[DFT-r2SCAN] InGeF7 (P21) (remark: without LO-TO splitting): highest optical phonon frequency at Γ = 684 cm⁻¹
[DFT-r2SCAN] TiSnGeO₆ (P3̄1c) (remark: without LO-TO splitting): highest optical phonon frequency at Γ = 762 cm⁻¹
[r2SCAN+U] orthorhombic perovskite samarium ferrite (remark: without LO-TO splitting): highest optical phonon frequency at Γ = 655 cm⁻¹; vs measured: highest zone-centre phonon 640.5 cm⁻¹ (powder, 80 K, Raman)
[r2SCAN+U] MnBPO (Pmc2₁) (remark: without LO-TO splitting): highest optical phonon frequency at Γ = 945 cm⁻¹
[r2SCAN+U] NiNb₂O₆ (nickel(II) niobate) (P321) (remark: without LO-TO splitting): highest optical phonon frequency at Γ = 867 cm⁻¹; vs measured: NiNb2O6 (columbite, orthorhombic, Pbcn): highest zone-centre phonon 882 cm⁻¹ (powder, 300 K, micro-Raman)
[r2SCAN+U] CuAl₂CrTi₂S₈ (Cm) (remark: without LO-TO splitting): highest optical phonon frequency at Γ = 420 cm⁻¹
[r2SCAN+rVV10] Sr₆Te₅Se (C2/m) (remark: without LO-TO splitting): highest optical phonon frequency at Γ = 155 cm⁻¹
[DFT-r2SCAN] Li₆Sr₃Ta₂O₁₁ (Pmma) (remark: without LO-TO splitting): highest optical phonon frequency at Γ = 806 cm⁻¹
[DFT-r2SCAN] Ba₂AlRuO₆ (R3̄m) (remark: without LO-TO splitting): highest optical phonon frequency at Γ = 754 cm⁻¹
[PBEsol+U] Ca₂GaIrO₆ (C2/m) (remark: without LO-TO splitting): highest optical phonon frequency at Γ = 757 cm⁻¹
[DFT-r2SCAN] Eu₂BN₂Br (R3̄m) (remark: without LO-TO splitting): highest optical phonon frequency at Γ = 1730 cm⁻¹
[r2SCAN+U] MnIn(BF₄)₂ (P3̄m1) (remark: has imaginary modes; without LO-TO splitting): highest optical phonon frequency at Γ = 1136 cm⁻¹